InGa3Te4 [I-42m] by MACE-MPA-0 (machine-learned potential) => ω_max(Γ) of the simulation cell 197.5 1/cm
ordered MgS0.25Se0.75 [Pm, No. 6], arsenic substituting for sulfur (AsS), substituted fraction x = 1/4 by GGA-PBEsol => computed maximum gap around the Fermi energy 1.781 eV, computed energy gap between occupied and unoccupied states 0.437 eV
2-MnP4 (010) surface, film 21.7 angstroms in thickness by MACE-MPA-0 (machine-learned potential) => surface energy 0.76 J m⁻²
Ba2SrSi6 [P-1] by r²SCAN => lattice parameter a 4.038 Å, unit cell dimension b 5.309 Å, lattice parameter c 10.64 Å
MnFe2NiB2 [Fmm2, No. 42], lithium substituting for nickel (LiNi), substituted fraction x = 1/6 by r²SCAN => density of electronic states g(E) within roughly 0.4 eV on either side of the Fermi level 0.464 states/eV per atom, spin polarization ratio near the Fermi energy -22.27 %, cell spin magnetic moment 46.13 Bohr magnetons, largest on-site spin moment 2.911 Bohr magnetons
Mo (110) surface, film 6.7 angstroms in thickness by GGA-PBE => surface energy 2.96 J m⁻²; vs experiment: Mo (Im-3m): mean surface energy = 1.96 J/m² (solid-vapor, at the melting point)
TaW3 [R-3m] by GGA-PBE => density of electronic states g(E) within roughly 0.2 eV on either side of the Fermi level 0.363 states/eV per atom, average electron speed at the Fermi level 7.486 10⁵ m/s, modulus of rigidity (Hill average) 123.5 GPa, Young's modulus E in the Hill approximation 322.4 GPa, C11 439.3 GPa, C12 191.8 GPa
CaMgO4 [P21/c, No. 14] by GGA-PBE (remark: doubtful) => conduction-band effective mass 1.86 m_e
Ca2Pb3SnSb2 [P-4m2, No. 115] by r²SCAN (remark: doubtful: it includes the strain energy of another functional's geometry) => formation energy from the elements -0.40 eV atom⁻¹
PdTeSe (010) surface [P21/c, No. 14], film 6.4 angstroms in thickness by GGA-PBE => density of electronic states g(E) within roughly 0.2 eV on either side of the Fermi level 0.489 states/eV per atom
ordered Hf0.5Zr0.5STe [Pm, No. 6] by LDA => density of electronic states g(E) within roughly 0.4 eV on either side of the Fermi level 0.197 states/eV per atom
YNbO4 (001) surface [P2/c, No. 13], film 7.9 angstroms in thickness by GGA-PBEsol => IP 7.21 eV
PbSnSe2 (11-20) surface [R-3m, No. 166], film 4.3 angstroms in thickness by GGA-PBE => IP 4.68 eV
GeSiCSn (11-20) surface [R3m, No. 160], film 7.4 angstroms in thickness by GGA-PBEsol => conduction band minimum below the vacuum level 4.42 eV
CoCu [P-6m2, No. 187] by PW91 (remark: doubtful: it includes the strain energy of another functional's geometry) => formation energy from the elements 0.17 eV atom⁻¹
InP (110) surface, film 8.4 angstroms in thickness by HSE06@PBE => IP 5.63 eV; vs experiment: ionisation energy = 5.85 eV ((110) face, photoemission)